First-principles data

According to r2SCAN meta-GGA, Rh6PbAs4 (P-6m2) has a net moment of 0.00 μB per atom. According to GGA-PBEsol, Sr5La7Cu12O36 (C2) (compare: mixture) has a volume in PBEsol of 11.14 Å³ per atom and a formation energy in PBEsol of -1.833 eV per atom. At the r2SCAN meta-GGA level, Rb2In2HfO6 (C2/m) shows an energy of formation of -2.28 eV per atom. At the r2SCAN meta-GGA level, the (1 5 0) surface plane of LaCoSi2 (Cmcm) shows a work function of 3.60 eV. According to r2SCAN meta-GGA, the (103) surface of Zr2Ni (I4/mmm) (no spin) has a work function of 3.93 eV. At the r2SCAN meta-GGA level, Ag2HgO2 (P43212) shows a net moment of 0.00 μB per atom. At the r2SCAN+D4 level, ZnPoO3 (P4mm) shows an energy of formation of -1.22 eV per atom. According to r2SCAN meta-GGA, RbLiY2O4 (P2/m) has a density of 4.60 g/cm³, an energy above competing phases of 62 meV/atom and a cohesive energy of 5.75 eV/atom. According to GGA-PBE, Ba2AuGe (Amm2) has a density of 6.61 g/cm³, an energy above competing phases of 79 meV/atom, a cohesive energy of 3.24 eV/atom and a states at Fermi level of 0.74 per eV per atom. According to r2SCAN meta-GGA, LiTa3N4 (Pm-3m) has a net moment of 0.00 μB per atom. According to r2SCAN+rVV10, RbC2 (P63/mmc) has a density of 2.35 g/cm³, an energy above competing phases of 24 meV/atom, a cohesive energy of 5.43 eV/atom and a states at Fermi level of 0.42 per eV per atom. At the r2SCAN meta-GGA level, Ca3PrPd4 (P4/mmm) (remark: 4f moments left out) shows a net moment of 0.00 μB per atom. According to r2SCAN meta-GGA, LiZnPS4 (I-4) has an energy of formation of -0.79 eV per atom. At the r2SCAN+rVV10 level, Na3SmBr6 (R-3) shows an energy of formation of -1.92 eV per atom. According to RPBE, the (1 0 1) surface plane of NdCdSn (Pnma) has an adsorption energy of H by RPBE of -0.25 eV, an adsorption energy of CH3 by RPBE of 0.65 eV and an adsorption energy of H less that of CH3 by RPBE of -0.90 eV. According to r2SCAN+rVV10, the (1 1 0) surface plane of Nb2WTc (Fm-3m) has a surface energy of 3.29 J/m². At the GGA-PBE level, Sr5Ge3 (I4/mcm) shows a volume of 33.2 Å³ per atom. In experiments on Sr5Ge3 (I4/mcm), the volume is 32.61 Å³/atom (298 K, diffraction). At the r2SCAN+rVV10 level, CaRuSiH (P4/nmm) shows an energy of formation of -0.63 eV per atom. At the LDA level, AlGaAs2 on −1.2%-strained SiGe3 (cation first) (remark: positive if it keeps its carrier in the second material) shows a valence band offset of 0.841 eV and a conduction band offset of -0.0591 eV. At the r2SCAN meta-GGA level, TiRhAs (Pnma) shows a net moment of 0.00 μB per atom. At the BEEF-vdW against the same mixture level, Tc2Al2GeSi (Pc) (compare: mixture) shows an energy in BEEF-vdW above the mixture of its competing phases of 27 meV per atom. At the r2SCAN+rVV10 level, the (11-21) surface plane of KZnSb (P63/mmc) shows a surface energy of 0.60 J/m². At the HSE06 hybrid DFT level, K2SiO3 (Cmcm) shows a theoretical least direct gap of 5.68 eV. At the GGA-PBE level, dinickel phosphide (Fm-3m) shows an energy of formation of -0.51 eV per atom. As measured, Ni2P (P-62m) has a formation enthalpy of -44 kcal/mol (298 K). At the HSE (33% exact exchange) defect energies in mass action level, GaSb, doped with 10^20.4 cm⁻³ Be, grown at 700 °C with anion share 0.5 shows a supersaturation of 0.301 eV. According to r2SCAN meta-GGA, ZrSnO4 (Cmmm) has a volume of 12.5 Å³ per atom. At the r2SCAN meta-GGA level, NaBiCl6 (R-3) shows an electronic permittivity by r2SCAN of 4.43. At the r2SCAN+rVV10 level, TlBiO2 (C2/c) shows a theoretical least direct gap of 2.24 eV. At the r2SCAN+rVV10 level, BaPt (Cmcm) shows a volume of 28.9 Å³ per atom. Experiment gives BaPt (P63/mmc) a volume of 30.01 Å³/atom (293 K, diffraction). According to r2SCAN meta-GGA, neutral V_{N} in Ni2Th2CmN5 (Immm) (in the nitrogen-rich limit) has a defect formation energy of 0.16 eV. At the r2SCAN meta-GGA level, PrCuGaGe2 (I4mm) shows an energy of formation of -0.46 eV per atom. According to PBE-D4, extra-framework K at the Al site of FER zeolite containing 0 Ge has a binding of N2 of 32.6 kJ/mol, a binding of CO2 of 49.8 kJ/mol and a largest sphere that passes of 3.9 Å.